DFT results

Q: What does DFT-PBE give for a (110)-oriented surface of ZnSe (film thickness 10.1 Å)?
A: The VBM depth below vacuum is 5.69 eV.
When the (110) surface of ZnSe (F-43m) is measured, the ionisation energy is 6.82 eV ((110) face).

Q: What does DFT-PBE give for a (11-20)-oriented surface of HfSiC2 [No. 160] (film thickness 6.6 Å)?
A: The VBM depth below vacuum is 3.79 eV.

Task: estimate the DFT-HSE06 result for the (100) surface of Cd3SeTe2 [I-4m2] (6.7 Å film).
Answer: VBM depth below vacuum 5.77 eV

Q: What does DFT-r2SCAN give for a (110)-oriented surface of antifluorite Rb2Se (film thickness 11.5 Å)?
A: The VBM depth below vacuum is 3.44 eV.

Q: What does PBE+D3 give for a free-standing 2D crystal of Ga2SeS [No. 160] (N = 3 layers) (remark: doubtful)?
A: The VBM depth below vacuum is 5.09 eV.

Q: What does PBE+D3(BJ) give for a free-standing 2D crystal of SbAsP2 [No. 1] (N = 2 layers) (remark: doubtful)?
A: The VBM depth below vacuum is 3.70 eV.

Q: What does DFT (LDA) give for a (001)-oriented surface of alpha-cristobalite-like CO2 [No. 92] (film thickness 16.9 Å)?
A: The VBM depth below vacuum is 9.45 eV.

Task: estimate the PBEsol+D3 result for a (10-10)-oriented surface of 4H-ZnS (film thickness 10.0 Å).
Answer: VBM depth below vacuum 5.95 eV
When ZnS (phase not stated) is measured, the ionisation energy is 7.5 eV.

Task: estimate the DFT (LDA) result for a free-standing 2D crystal of portlandite (CaH2O2) (1-layer slab).
Answer: VBM depth below vacuum 5.16 eV

Task: estimate the DFT-PBEsol result for a (010)-oriented surface of γ-TeO2 [No. 19] (film thickness 7.7 Å).
Answer: VBM depth below vacuum 5.93 eV

Task: estimate the DFT-PBE result for the (11-20) surface of In3PAs2 [P3m1] (8.5 Å film).
Answer: VBM depth below vacuum 4.95 eV

Q: What does HSE06@PBE give for a (11-20)-oriented surface of ZnCdSeTe [No. 160] (film thickness 8.6 Å)?
A: The VBM depth below vacuum is 5.99 eV.

Q: What does r2SCAN+rVV10 give for a free-standing 2D crystal of PtZrHfS6?
A: The VBM depth below vacuum is 6.66 eV.

Q: What does DFT-PBE give for a (11-20)-oriented surface of SnGeSeTe [No. 160] (film thickness 8.5 Å)?
A: The VBM depth below vacuum is 4.78 eV.

Q: What does DFT-r2SCAN give for a slab cut parallel to the (110) plane of CdTe (around 12 angstroms thick, outermost tellurium swapped out for selenium)?
A: The VBM depth below vacuum is 5.68 eV.

Q: What does DFT (LDA) give for a free-standing 2D crystal of B2O3 [No. 167] (N = 2 layers)?
A: The VBM depth below vacuum is 7.44 eV.